Task: estimate the PBE result for the (010) surface of KScBr4 in Cmmm (5.3 Å film).
Answer: electron affinity 3.86 eV

Task: estimate the r2SCAN result for Al3InP2As2 in P1.
Answer: density 3.703 g/cm³, mean distance to the nearest neighbour 2.415 Å, lattice constant a 6.956 Å, lattice constant b 8.022 Å, lattice constant c 8.023 Å and mean distance from In to its 4 nearest neighbours 2.565 Å

Q: What does PBEsol give for L11 NiCu in R-3m?
A: The density of states within about 0.2 eV of the Fermi level is 0.905 states/eV per atom, the mean Fermi velocity is 3.327 10⁵ m/s and the largest spin moment on one atom is 0.000 μB.

Task: estimate the PBEsol result for baddeleyite-type titanium(IV) oxide in P2_1/c.
Answer: volume 9.6 Å³/atom
In the lab, TiO2 (P21/c) shows a volume of 8.68 Å³/atom (diffraction).